First-principles data

Task: estimate the HSE result for BeCu$_2$S$_2$ in I$\bar{4}$2d.
Answer: magnetization M 0.00 Bohr magnetons per atom

Q: What does r²SCAN give for C$_4$FeSc$_3$ in Immm?
A: The volume per atom is 11.2 Å³/atom.
Experiment gives C4FeSc3 (Immm) a volume of 11.16 Å³/atom (293 K, diffraction).

Task: estimate the HSEsol result for Al$_7$Se$_{10}$ in R32.
Answer: calculated smallest direct band-gap energy E$_g$,dir 2.98 eV, density ρ 3.80 g cm⁻³ and formation energy with respect to competing phases 20 meV/atom

Task: estimate the r²SCAN result for Cs$_3$O$_3$Y in C2/m.
Answer: magnetization M 0.00 Bohr magnetons per atom

Task: estimate the r²SCAN result for B$_4$CsIr$_4$ in P4$_2$/n.
Answer: volume per atom 13.6 Å³/atom

Q: What does r²SCAN give for SrPdBi in Pnma?
A: The heat of formation is -0.83 eV atom⁻¹.

Q: What does r²SCAN give for HgCr2O4 in Fd-3m?
A: The magnetization M is 0.86 Bohr magnetons per atom.

Task: estimate the r2SCAN+rVV10 result for BaC$_2$HgO$_6$ in R$\bar{3}$.
Answer: volume per atom 14.2 Å³/atom

Task: estimate the r²SCAN result for BSc$_2$Si$_2$ in Cmcm.
Answer: heat of formation -0.66 eV atom⁻¹

Task: estimate the r2SCAN+rVV10 result for ordered Cs$_{0.5}$K$_{0.5}$PaSe$_3$ in R32.
Answer: heat of formation -1.59 eV atom⁻¹

Q: What does r2SCAN+rVV10 give for BaPdTe$_2$ in Cmcm?
A: The volume per atom is 33.6 Å³/atom.

Task: estimate the r²SCAN result for Mn2Be3Si in P63/mmc.
Answer: calculated band gap E$_g$ 0.00 eV

Q: What does r²SCAN give for F$_8$IrTc in C2/c?
A: The formation energy with respect to competing phases is 48 meV/atom.

Task: estimate the r2SCAN+rVV10 result for Ni$_4$RbS$_4$ in Cmmm.
Answer: volume per atom 20.6 Å³/atom

Q: What does r2SCAN+U give for Cl$_4$IMnW in C2?
A: The calculated band gap E$_g$ is 3.67 eV.

Task: estimate the r²SCAN result for F$_{12}$Hg$_3$Na$_2$ in C2/m.
Answer: density ρ 5.61 g cm⁻³, formation energy with respect to competing phases 32 meV/atom and E$_{coh}$ 2.43 eV atom⁻¹